- Be<sub>2</sub>Pt<sub>3</sub>Sr (P6/mmm, hexagonal): DFT-PBEsol volume 15.3 A^3/atom
- GaZnSiAs<sub>3</sub> (Cm, monoclinic): r2SCAN+rVV10 volume 21.7 A^3/atom
- ZnLi<sub>2</sub>Si (P6<sub>3</sub>/mmc, hexagonal): r2SCAN with the coupling to phonons Sommerfeld constant γ from r2SCAN 1.00 mJ/(mol K²)
- Hg<sub>2</sub>IF<sub>3</sub> (Cm, monoclinic): r2SCAN+D4 volume 20.2 A^3/atom
- W<sub>2</sub>B<sub>3</sub> (Cmcm, orthorhombic): DFT (r2SCAN) magnetic moment 0.00 μB/atom
- OsV<sub>3</sub>Hf<sub>2</sub> (P6<sub>3</sub>/mmc, hexagonal): DFT (r2SCAN) volume 16.2 A^3/atom
- Sn<sub>3</sub>O<sub>4</sub> (P2<sub>1</sub>/c, monoclinic): DFT (r2SCAN) volumetric mass density 5.94 g cm⁻³, energy above the lowest-energy combination of other phases 15 meV/atom, cohesive energy of the solid 4.61 eV per atom
- Pb2ZnWO6 (I4mm): hybrid DFT (HSE06) calculated smallest direct gap 4.00 eV
- SnF<sub>3</sub> (Fm-3m, cubic): DFT (r2SCAN) calculated energy gap 3.38 eV
- Dy3InN (Pm-3m): PBEsol, Reuss's bound at 300 K PBEsol-calculated K<sub>Reuss</sub> at 300 K 93.7 GPa
- CaB<sub>2</sub>O<sub>4</sub>-I: hybrid DFT (HSE06) calculated energy gap 7.03 eV
- WSc<sub>2</sub>O<sub>6</sub> (Pbcn, orthorhombic): DFT (r2SCAN) volumetric mass density 5.91 g cm⁻³, energy above the lowest-energy combination of other phases -6 meV/atom, cohesive energy of the solid 6.88 eV per atom
- Os<sub>2</sub>PrSi<sub>2</sub> (I4/mmm, tetragonal): PBEsol, at 300 K with vibrations mean atomic volume at T = 300 K from the PBEsol functional with lattice vibrations 17.33 A^3/atom; vs experiment: volume 17.20 Å³/atom (diffraction)
- MoCoSr<sub>2</sub>O<sub>6</sub> (P-1, triclinic): r2SCAN+U largest site-resolved magnetic moment 2.61 Bohr magnetons, saturation magnetization 0.00 T, energy of the lowest non-ferromagnetic order relative to the ferromagnetic state -12 meV per magnetic atom
- Bi<sub>2</sub>Cs<sub>3</sub>Cl<sub>9</sub> (P-3m1, trigonal): r2SCAN+rVV10 formation energy -1.79 eV per atom
- GaZnY (P6<sub>3</sub>mc, hexagonal): phonons alone in PBEsol, at 300 K electron mean free path λ (300 K) 25.1 nm